DFT results

Crystal, Symmetry, System, Method, Result, measured
MoTiZr2N4, I-4m2, -, PBEsol, lowest zone-centre optic mode frequency (negative when imaginary) -76.41 cm-1, -
InCuPb2, P4/mmm, -, TPSS, electronic density of states near the Fermi level (within about 0.2 eV) 0.415 states/eV per atom; average v_F 9.810 10⁵ m/s, -
aluminum nitride, Fm-3m, +0.8% (111) biaxial strain, PET-MAD-S 1.6 (machine-learned potential), average volume per atom 8.4 Å³/atom, unstrained AlN (P63mc): volume 10.43 Å³/atom (diffraction)
Sn2GeTe3, P-3m1, -1% (11-20) biaxial strain, PBEsol, average volume per atom 28.9 Å³/atom, -